First-principles data

MgZnGeSeS3 [P1] by HSE06 -> calculated band gap 3.12 eV
SiO2 [I41/amd] by DD-PBE0 -> calculated band gap 9.78 eV [expt.: SiO2 (P3221): optical gap 8.5 eV (the onset of absorption, not the exciton's peak, at 80 K, by optical absorption, on a single crystal)]
hafnium titanium gallium boride (HfTi2GaB) [P4/mmm] by HSE06 -> calculated band gap 0.00 eV
RbTaOI4 [C2] by DD-RSH-CAM -> calculated band gap 2.40 eV
rock-salt MgSe [Fm-3m], -3% isotropic strain within the (001) plane by HSE06 -> calculated band gap 2.51 eV [expt.: unstrained MgSe (zincblende, F-43m): band gap 4.0 eV]
Ga3BP3Sb [Amm2], in the Al3BP3Sb lattice by HSE06 -> calculated band gap 1.52 eV
tungsten aluminum antimonide (W2AlSb3) [P-4m2] by optB88-vdW -> calculated band gap 0.00 eV
Ti2HfN3 [Immm] by r²SCAN+D3(BJ)-ATM -> calculated band gap 0.00 eV
ordered Sn0.3Ge0.1Si0.6 [R3m] by HISS -> calculated band gap 0.63 eV
zinc tin telluride (Zn2SnTe4) [P-42m] by PBEsol -> calculated band gap 0.00 eV
HfIrRhSn intermetallic [I-4m2] by LDA -> calculated band gap 0.00 eV
ordered Ta0.75Nb0.25 [Cmcm] by HSE06 -> calculated band gap 0.00 eV
Ag3PO4 [P-3m1], +1% strain along the [11-20] axis, no transverse cell relaxation by mTASK -> calculated band gap 1.25 eV
MgCdZnO3 [P3m1], +1.5% uniaxial strain along [1-100] by HSE06 -> calculated band gap 1.98 eV
GaAl2P2As [I-4m2], +1.5% uniaxial strain along [110] by HSE06 -> calculated band gap 2.15 eV
NbV3Ni4 intermetallic [I4mm] by HSE06 -> calculated band gap 0.00 eV
Mg4Bi intermetallic [P-3m1] by HSE06 -> calculated band gap 0.00 eV
MgAl2SnAs4 [I-42m] by HSE06 -> calculated band gap 1.90 eV
ordered WAl0.5Ga0.5S4 [Cm] by HSE12s -> calculated band gap 0.54 eV
Ga3GeCN3 [Pm] by HSE06 -> calculated band gap 3.23 eV
potassium silver cadmium selenide (KAgCdSe2) [P2/c] by vdW-DF3-opt2 -> calculated band gap 1.43 eV
Ba2ZrHfO6 [Fm-3m] by GLLB-SC -> calculated band gap 6.35 eV
Mo2Ru intermetallic [I4/mmm], in the Ta2Ru lattice by r2SCAN -> calculated band gap 0.00 eV
stannite Cu2CdGeSe4 [I-42m] by PBEsol+D3 -> calculated band gap 0.00 eV [expt.: band gap 1.2 eV (α, stannite type)]